Simulation summary

- Pb2CGe (space group P63mc): LDA (VWN) computed energy gap 0.00 eV
- YScAl2N4 (space group C2/m, No. 12), biaxial ε∥ = +1.2%, (010) plane: r²SCAN average volume per atom 10.9 Å³ per atom
- YHfTiIr2 (space group F222, No. 22): HISS average volume per atom 20.3 Å³ per atom
- MoIr2Zn (space group P4/mmm, No. 123): PET-OMat-S (machine-learned potential) VRH shear modulus G 118.1 GPa, E_Hill 303.5 GPa, elastic tensor component C11 430.9 GPa, elastic tensor component C12 129.4 GPa, elastic tensor component C13 175.8 GPa, elastic tensor component C33 309.8 GPa
- chalcopyrite CdSiP2, biaxial ε∥ = +1%, (100) plane: r2SCAN0 computed energy gap 2.87 eV; vs measured: unstrained CdSiP2 (I-42d): band gap = 2.1 eV (single crystal)
- Sc2CuAgSe4 (space group Cm, No. 8), P = 6 GPa: r²SCAN (remark: doubtful) static k value 17.1
- LiScSn2O6 (space group R3, No. 146): r²SCAN computed energy gap 3.38 eV
- NaCuAsO4 (space group I-4, No. 82): r²SCAN average volume per atom 13.8 Å³ per atom; vs measured: NaCuAsO4 (P21/c): volume = 12.06 Å³/atom (293 K, diffraction)